How well do first-principles methods describe nitronium nitrate (N2O5)?

### Lattice constant a
| source | value | notes |
|---|---|---|
| HSE06+D3 | 5.452 Å | calculated |
| experiment | 5.41 Å | 213 K |
| experiment | 5.45 Å | 293 K |

### Volume
| source | value | notes |
|---|---|---|
| PET-MAD-S 1.6+D3(BJ) (machine-learned potential) | 11.34 Å³/atom | calculated |
| r2SCAN+D3(BJ) | 11.32 Å³/atom | calculated |
| r2SCAN+D4 | 11.34 Å³/atom | calculated |
| rev-vdW-DF2 | 11.59 Å³/atom | calculated |
| r2SCAN+rVV10 | 11.31 Å³/atom | calculated |
| HSE06+D3 | 11.99 Å³/atom | calculated |
| experiment | 11.89 Å³/atom | diffraction |

### Formation energy
| source | value | notes |
|---|---|---|
| r2SCAN+rVV10 | -0.177 eV/atom | calculated |
| r2SCAN+D4 | -0.15 eV/atom | calculated |
| experiment | -42 kJ/mol, or -0.0622 eV/atom | formation enthalpy, solid, 298 K |
| experiment | -43.1 kJ/mol, or -0.0638 eV per atom | formation enthalpy, at 298 K |

### Density
| source | value | notes |
|---|---|---|
| r2SCAN+D4 | 2.21 g/cm³ | calculated |
| r2SCAN+rVV10 | 2.27 g/cm³ | calculated |
| HSE06+D3 | 2.135 g/cm³ | calculated |
| experiment | 2.05 g/cm³ | hexagonal, 288 K |

### Lattice constant c
| source | value | notes |
|---|---|---|
| HSE06+D3 | 6.522 Å | calculated |
| experiment | 6.66 Å | 293 K |
| experiment | 6.57 Å | diffraction |